We ran PET-OMAD-S (machine-learned potential) on Hf2 N5 Nb2 Ti1 [I4mm, No. 107] and found that its K0 is 274 GPa. We ran r2SCAN+rVV10 on Laves phase CsBi2 [Fd-3m] (remark: doubtful: the k-mesh, or the interpolation on it, may be too coarse) and found that its D(E) averaged from about 0.2 eV below to about 0.2 eV above EF is 0.707 states/eV per atom. We ran DFT-r2SCAN on Al2 Ga3 In1 N6 [P4̄m2, No. 115] (remark: doubtful: it includes the strain energy of another functional's geometry) and found that its heat of formation is -0.83 eV atom⁻¹. We ran DFT-PBE on Ca1 Cd1 Li10 [P6/mmm, No. 191] and found that its atomic volume is 22.2 Å³ per atom. We ran WC on a two-dimensional (2D) nanosheet of Ge1 Sb2 Se2 Te2 (+2.25% uniaxial strain along a shortest lattice vector) (remark: doubtful) and found that its ionization energy is 5.82 eV. We ran MACE-MPA-0 (machine-learned potential) on Cd2 Ge1 O6 Sn1 [R3, No. 146] and found that its heat of formation is -1.52 eV atom⁻¹. We ran DFT-PBEsol on Mo2 O12 Te1 W1 [Cm, No. 8] (-0.5% biaxial strain in the (001) plane) and found that its distance from tungsten to the furthest atom in its first coordination sphere is 2.103 Å and its perpendicular strain ε⊥ along the (001) normal is 0.301 %. We ran DFT-PBEsol on Ag1 Co1 Mg1 Sb1 [Pmn2₁, No. 31] and found that its computed electronic band gap is 0.00 eV. We ran PBE+U on Ba1 Lu1 O6 V2 [Cmmm, No. 65] and found that its heat of formation is -3.00 eV atom⁻¹. We ran DFT-PBEsol on Fe2RhAl [P4/mmm] and found that its atomic volume is 12.2 Å³ per atom. Measurements on BaZrO3 (cubic perovskite, Pm-3m) at ambient pressure find a smallest direct gap of 4.89 eV (UV-visible transmittance). When cubic perovskite barium zirconate (at 6 GPa) is calculated with DFT-PBEsol, the computed minimum direct band gap is 3.327 eV. We ran DFT-r2SCAN on Ta2W3CN4 [P-6m2] (+1% biaxial strain in the (11-20) plane) and found that its atomic volume is 10.8 Å³ per atom.